Computed values

1. MnB (Cmcm), +3% biaxial strain in the (001) plane, other dimensions held: DFT-LDA calculated bandgap 0.00 eV [observed: unstrained MnB (Pnma): band gap 0 eV (a metal, no gap)]
2. LaHI2 (P6_3/mmc, No. 194): HSE06+D3(BJ) calculated bandgap 3.98 eV
3. C6H6N2O4S (Cc, No. 9), 4.5 GPa: HSE06+D3 calculated bandgap 3.51 eV
4. Ag4Zn2TiGeS8 (C2, No. 5), in the Ag4Zn2TiGeSe8 lattice: LC-ωPBE calculated bandgap 7.26 eV
5. CuAgN2C2O2 (P-1, No. 2): HSE06+D3(BJ) calculated bandgap 3.00 eV
6. copper antimony disulfide (Pnma, No. 62), 3 GPa: GW (G0W0 from PBEsol) calculated bandgap 1.30 eV [observed: CuSbS2 (Pnma): band gap 1.5 eV (direct, p-type)]
7. hexagonal Mn3Sn: HSE03 calculated bandgap 0.00 eV [observed: band gap 0 eV (a metal, no gap)]
8. VCoNiSi3 (R3m, No. 160), +2.25% uniaxial strain parallel to [1-100]: MN15 calculated bandgap 1.49 eV
9. rhombohedral double perovskite Ba2BiTaO6: WC calculated bandgap 2.40 eV [observed: Ba2BiTaO6 (R-3): band gap 3.2 eV (film, 40 nm, optical absorption)]
10. Co3PtCu2 (Amm2, No. 38), in the Co3NiCu2 lattice: r²SCAN calculated bandgap 0.00 eV
11. SrMgS2 (Pmmn, No. 59): TASK calculated bandgap 3.99 eV
12. L10 NiFe: r2SCAN+SOC calculated bandgap 0.00 eV